First-principles data

Formula & Symmetry & Case & Theory & Remark & EA [eV] & lab value \\
\hline
ordered PbSe₀.₁₂₅S₀.₈₇₅ & - & 2D sheet & DFT (PBEsol) & - & 2.95 & - \\
β-gallium oxide & - & (100) slab, d_slab = 17.9 Å & DFT-LDA & - & 5.22 & electron affinity = 4 eV (single crystal, (100) face, photoemission spectroscopy) \\
trigonal HgTiN₂ & P3m1 & (112̄0) slab, d_slab = 6.9 Å & HSE06 hybrid DFT & - & 2.76 & - \\
aluminum nitride & - & neutral N monovacancy (V(N)) in a sheet, 32-atom simulation cell & optB88-vdW & - & 2.80 & - \\
wurtzite cadmium selenide & P6₃mc & (101̄0) slab, d_slab = 7.5 Å & rSCAN & - & 4.25 & CdSe (wurtzite, P63mc): electron affinity = 4.95 eV (300 K) \\
Bi₃SbS₆ & - & 2D sheet & HSE06@PBE & doubtful & 5.05 & - \\
ordered W₀.₅Mo₀.₅Te₂ & - & 2D sheet & LAK & - & 3.42 & - \\
trigonal GeSi₅ & P3m1 & (112̄0) slab, H-terminated 7.7 Å slab & HSE06@PBE & - & 3.24 & - \\
ordered Sb₂S₁.₅Te₁.₅ & - & 2D sheet & DFT (PBEsol) & doubtful & 4.30 & - \\
rhombohedral SrCaSTe & R3m & (112̄0) slab, d_slab = 11.0 Å & DFT (PBEsol) & - & 2.66 & - \\
GeBi2S2Te2 & - & Se substituting for S (6-fold site) in a sheet, 1 in 8 & revTPSS & doubtful & 5.12 & - \\
rhombohedral indium oxide & - & (0001) slab, d_slab = 4.8 Å & r2SCAN meta-GGA & - & 4.01 & In2O3 (Ia-3): electron affinity = 4.45 eV \\
trigonal Pb₃S₂Se & P3̄m1 & (101̄0) slab, d_slab = 11.0 Å & RPBE & - & 3.84 & - \\
rhombohedral ordered GaSe₀.₅S₀.₅ & R3m & 2D sheet, 4L & PBE+D3(BJ) & doubtful & 4.73 & - \\
chalcopyrite-type zinc tin antimonide & - & (110) slab, d_slab = 8.9 Å & PBE+D3 & - & 4.29 & - \\
Janus SnSSe & P3m1 & 2D sheet, 3L & r2SCAN+rVV10 & doubtful & 5.78 & - \\
tetragonal GeS2 & I-42d & (110) surface, 7.9 Å film & DFT (PBEsol) & - & 4.68 & - \\
monoclinic GeSiN₂O & Cm & (010) slab, d_slab = 4.5 Å & HSE03 & - & 5.43 & - \\
rhombohedral indium monotelluride & R3m & 2D sheet, 2L & r2SCAN+D3(BJ) & - & 3.88 & - \\
orthorhombic LiSi₂N₃ & Cmc2₁ & (110) slab, d_slab = 13.8 Å & DFT (PBE) & - & 1.84 & - \\
orthorhombic ordered Mg₀.₅Zn₀.₅Te & Pmc2₁ & (110) slab, d_slab = 11.6 Å & HSE06@PBE & - & 3.28 & - \\
rhombohedral GaAlPSb & R3m & (112̄0) slab, d_slab = 6.2 Å & DFT-LDA & - & 5.10 & - \\
KSbO3 & R-3 & (10-11) surface, 9.1 Å film & r2SCAN meta-GGA & - & 1.73 & - \\
orthorhombic CaCdF₄ & Pmmn & (100) slab, d_slab = 7.8 Å & DFT (PBE) & - & 3.27 & - \\